DFT results

Compound; Symmetry; System; Theory; Remark; Result; lab value
Mn2NiAu; P4/mmm; (110) surface, 8.3 Å film; GGA-PBEsol; doubtful; spin polarization P close to the Fermi level -40.10 %; -
MgO₆Zn₅; R3, no. 146; neutral V_O (site 4 of 4), 24-atom cell, from the pure elements; MACE-MPA-0 (machine-learned potential); -; ΔEf 4.33 eV; -
AlGaN₂; R3̄m, no. 166; -; GGA-PBEsol; -; computed minimum vertical band gap 2.611 eV; -
Cd₂MgSeTe₂(010) surface; Cm, no. 8; 4.5 Å film; LAK; -; ionization potential (IP) 5.94 eV; -
Cu2As; P4/nmm; (001) surface, 5.9 Å film; GGA-PBE; doubtful; surface energy σ 0.56 J m⁻²; -
SnGeSi10; Pm; -; GGA-PBEsol; -; "calculated density 3.066 g/cm3; mean nearest-neighbor separation 2.375 angstrom; a 5.537 angstrom; unit-cell parameter b 3.921 angstrom; length of lattice vector c 11.78 angstrom; lattice angle β of the conventional cell 90.07 degrees"; -
β-Si3N4; P63/m; (0001) surface, 7.3 Å film; PW91; -; CBM depth below vacuum 3.91 eV; Si3N4 (amorphous): electron affinity 2 eV
InGa3As2Sb2; P3m1; under +1.6% of biaxial strain in the (0001) plane; HSEsol; -; computed ε(lowest unoccupied) − ε(highest occupied) 0.000 eV; -
AgBiCsI₆K; F4̄3m, no. 216; -; GGA-PBEsol; -; "calculated density 4.912 g/cm3; mean nearest-neighbor separation 3.186 angstrom; a 11.91 angstrom; avg. distance from I to its 2 NNs 2.978 angstrom"; -
L12 MnPt₃(111) surface; -; 4.4 Å film; PET-OMat-S (machine-learned potential); -; surface energy σ 1.57 J m⁻²; -
ZrSiC2; P63mc; -; GGA-PBEsol; -; enthalpy of formation 0.02 eV/atom; -
AgS₃Ta; Cmcm, no. 63; neutral V_S (10-fold site), 30-atom cell, from the pure elements; GGA-PBE; -; ΔEf 1.69 eV; -
CSTa₂(112̄0) surface; R3̄m, no. 166; 4.9 Å film; r²SCAN; -; WF 3.93 eV; -
Ga3AlSb4; Cm; -; HSE06@PBE; -; computed minimum vertical band gap 0.873 eV; -
CaF2-type platinum dialuminide(111) surface; -; 6.8 Å film; revPBE; doubtful; electronic density of states near the Fermi level (within about 0.2 eV) 0.420 states/eV per atom; -
wurtzite beryllia; -; neutral V_Be, 36-atom cell, Be-rich; LDA; doubtful: it includes the strain energy of another functional's geometry; ΔEf 9.39 eV; -
AgAl₂Ni(112̄0) surface; R3m, no. 160; 7.1 Å film; r²SCAN; -; WF 4.17 eV; -
B20 ruthenium monosilicide(001) surface; -; 7.0 Å film; PET-MAD-S 1.6+D3(BJ) (machine-learned potential); -; surface energy σ 2.76 J m⁻²; -
BBaFO₃Zn; P6̄, no. 174; -; LDA+U; -; volume 12.7 Å^3/atom; volume 13.59 Å³/atom (diffraction)
CCrN₂Nb₂; Imm2, no. 44; -; r²SCAN; -; net magnetization 0.39 Bohr magnetons per atom; -
Zr2Si2SeS; P4mm; -; r²SCAN; -; volume 18.1 Å^3/atom; -
PtSe₂Te₂Ti; -; atomically thin sheet; LDA; doubtful; ionization potential (IP) 5.02 eV; -
lead(II) iodide (PbI₂); P6₃mc, no. 186; atomically thin sheet, 4 layers; PBEsol+D3(BJ); -; CBM depth below vacuum 3.98 eV; -
chalcopyrite As₂BeSn; -; Si_Sn, 1 in 8; GGA-PBEsol; -; substitution energy 0.04 eV; -